Simulation summary

Q: What does PBEsol, at 300 K with vibrations give for AlO$_{5}$PmSr$_{2}$ (P4mm, no. 99)?
A: The finite-temperature volume V at 300 K (DFT-PBEsol, vibrations included) is 13.48 Å^3/atom.

Q: What does PBEsol, at 300 K with vibrations give for LaRuSi2 (P21/m)?
A: The finite-temperature volume V at 300 K (DFT-PBEsol, vibrations included) is 18.83 Å^3/atom.

Q: What does PBEsol, at 300 K with vibrations give for Zr3P (Pnma)?
A: The finite-temperature volume V at 300 K (DFT-PBEsol, vibrations included) is 19.36 Å^3/atom.

Q: What does PBEsol, at 300 K with vibrations give for CGaNbSc (P6$_{3}$mc, no. 186)?
A: The finite-temperature volume V at 300 K (DFT-PBEsol, vibrations included) is 15.22 Å^3/atom.

Task: estimate the PBEsol, at 300 K with vibrations result for YbAg2Si2 (I4/mmm).
Answer: finite-temperature volume V at 300 K (DFT-PBEsol, vibrations included) 18.23 Å^3/atom

Q: What does PBEsol, at 300 K with vibrations give for AlGa$_{4}$GeSb$_{4}$ (I$\bar{4}$, no. 82)?
A: The finite-temperature volume V at 300 K (DFT-PBEsol, vibrations included) is 27.60 Å^3/atom.

Q: What does PBEsol, at 300 K with vibrations give for Ga$_{2}$Nb$_{5}$ScSi$_{2}$ (Amm2, no. 38)?
A: The finite-temperature volume V at 300 K (DFT-PBEsol, vibrations included) is 16.44 Å^3/atom.

Q: What does PBEsol, at 300 K with vibrations give for InPSn (P3m1, no. 156)?
A: The finite-temperature volume V at 300 K (DFT-PBEsol, vibrations included) is 28.66 Å^3/atom.

Task: estimate the PBEsol, at 300 K with vibrations result for CNb$_{5}$Si$_{3}$ Nowotny phase.
Answer: finite-temperature volume V at 300 K (DFT-PBEsol, vibrations included) 14.54 Å^3/atom

Task: estimate the PBEsol, at 300 K with vibrations result for Ga$_{9}$LaPd$_{2}$Rh$_{5}$ (I4mm, no. 107).
Answer: finite-temperature volume V at 300 K (DFT-PBEsol, vibrations included) 15.45 Å^3/atom

Task: estimate the PBEsol, at 300 K with vibrations result for Ni$_{4}$PbSc$_{2}$Sn (P4/mmm, no. 123).
Answer: finite-temperature volume V at 300 K (DFT-PBEsol, vibrations included) 15.29 Å^3/atom

In the lab, TbNi2P2 (I4/mmm) shows a volume of 14.01 Å³/atom (diffraction).
Q: What does PBEsol, at 300 K with vibrations give for TbNi2P2 (I4/mmm)?
A: The finite-temperature volume V at 300 K (DFT-PBEsol, vibrations included) is 13.85 Å^3/atom.

When ScP (Fm-3m) is measured, the volume is 18.74 Å³/atom (diffraction).
Q: What does PBEsol, at 300 K with vibrations give for rock-salt ScP (Fm-3m)?
A: The finite-temperature volume V at 300 K (DFT-PBEsol, vibrations included) is 18.28 Å^3/atom.

Q: What does PBEsol, at 300 K with vibrations give for Li3AcBi2 (P-3m1)?
A: The finite-temperature volume V at 300 K (DFT-PBEsol, vibrations included) is 25.63 Å^3/atom.

In experiments on PdTlYb (P-62m), the volume is 22.35 Å³/atom (diffraction).
Q: What does PBEsol, at 300 K with vibrations give for PdTlYb (P$\bar{6}$2m, no. 189)?
A: The finite-temperature volume V at 300 K (DFT-PBEsol, vibrations included) is 21.98 Å^3/atom.

Experimentally, As6Mg4Rh7 (Im-3m) has a volume of 15.43 Å³/atom (diffraction).
Q: What does PBEsol, at 300 K with vibrations give for As$_{6}$Mg$_{4}$Rh$_{7}$ (Im$\bar{3}$m, no. 229)?
A: The finite-temperature volume V at 300 K (DFT-PBEsol, vibrations included) is 15.49 Å^3/atom.

Q: What does PBEsol, at 300 K with vibrations give for Ca$_{3}$CuMg$_{3}$Tl$_{2}$ (P$\bar{6}$2m, no. 189)?
A: The finite-temperature volume V at 300 K (DFT-PBEsol, vibrations included) is 25.62 Å^3/atom.

As measured, LuPO4 (I41/amd) has a volume of 11.40 Å³/atom (diffraction).
Task: estimate the PBEsol, at 300 K with vibrations result for zircon-type LuPO4 (I41/amd).
Answer: finite-temperature volume V at 300 K (DFT-PBEsol, vibrations included) 11.51 Å^3/atom

Q: What does PBEsol, at 300 K with vibrations give for Y4PdGa12 (Im-3m)?
A: The finite-temperature volume V at 300 K (DFT-PBEsol, vibrations included) is 18.41 Å^3/atom.

Experimentally, La3S4 (I-43d) has a volume of 23.52 Å³/atom (diffraction).
Q: What does PBEsol, at 300 K with vibrations give for Th3P4-type La$_{3}$S$_{4}$?
A: The finite-temperature volume V at 300 K (DFT-PBEsol, vibrations included) is 23.11 Å^3/atom.

Task: estimate the PBEsol, at 300 K with vibrations result for LiPrBr2 (P63/mmc).
Answer: finite-temperature volume V at 300 K (DFT-PBEsol, vibrations included) 24.00 Å^3/atom

Q: What does PBEsol, at 300 K with vibrations give for BNRuTh (P4/nmm, no. 129)?
A: The finite-temperature volume V at 300 K (DFT-PBEsol, vibrations included) is 13.51 Å^3/atom.

Q: What does PBEsol, at 300 K with vibrations give for Hg$_{3}$Sr$_{3}$TbTl (R$\bar{3}$m, no. 166)?
A: The finite-temperature volume V at 300 K (DFT-PBEsol, vibrations included) is 29.44 Å^3/atom.

Q: What does PBEsol, at 300 K with vibrations give for zinc-blende BeSe (F-43m)?
A: The finite-temperature volume V at 300 K (DFT-PBEsol, vibrations included) is 17.07 Å^3/atom.

Q: What does PBEsol, at 300 K with vibrations give for Mg2Ir3Ge (P63/mmc)?
A: The finite-temperature volume V at 300 K (DFT-PBEsol, vibrations included) is 15.98 Å^3/atom.

In experiments on HfSiO4 (I41/amd), the volume is 10.73 Å³/atom (diffraction).
Task: estimate the PBEsol, at 300 K with vibrations result for HfSiO4 (I41/amd).
Answer: finite-temperature volume V at 300 K (DFT-PBEsol, vibrations included) 10.85 Å^3/atom

Q: What does PBEsol, at 300 K with vibrations give for OsP$_{2}$RhSr (P3$_{2}$21, no. 154)?
A: The finite-temperature volume V at 300 K (DFT-PBEsol, vibrations included) is 18.18 Å^3/atom.

Task: estimate the PBEsol, at 300 K with vibrations result for CPTi$_{2}$ (P6$_{3}$/mmc, no. 194).
Answer: finite-temperature volume V at 300 K (DFT-PBEsol, vibrations included) 12.35 Å^3/atom

In experiments on H2Nb (Fm-3m), the volume is 7.92 Å³/atom (diffraction).
Q: What does PBEsol, at 300 K with vibrations give for fluorite-type H$_{2}$Nb (Fm$\bar{3}$m, no. 225)?
A: The finite-temperature volume V at 300 K (DFT-PBEsol, vibrations included) is 7.88 Å^3/atom.

Task: estimate the PBEsol, at 300 K with vibrations result for Hf5Ge3C (P63/mcm).
Answer: finite-temperature volume V at 300 K (DFT-PBEsol, vibrations included) 16.81 Å^3/atom

Q: What does PBEsol, at 300 K with vibrations give for ScNb4GaSi3 (P-1)?
A: The finite-temperature volume V at 300 K (DFT-PBEsol, vibrations included) is 16.31 Å^3/atom.

Task: estimate the PBEsol, at 300 K with vibrations result for Ba$_{2}$Bi$_{2}$Pb (Immm, no. 71).
Answer: finite-temperature volume V at 300 K (DFT-PBEsol, vibrations included) 38.16 Å^3/atom